Simulation summary

We ran DD-r²SCANH on beta′-MoO₃ (-1% biaxial strain parallel to (001)) and found that its theoretical minimum direct band gap is 3.020 eV. In experiments on MoO3 (orthorhombic alpha-MoO3, Pnma), the smallest direct gap is 3.2 eV (nanostructure, diffuse reflectance spectroscopy).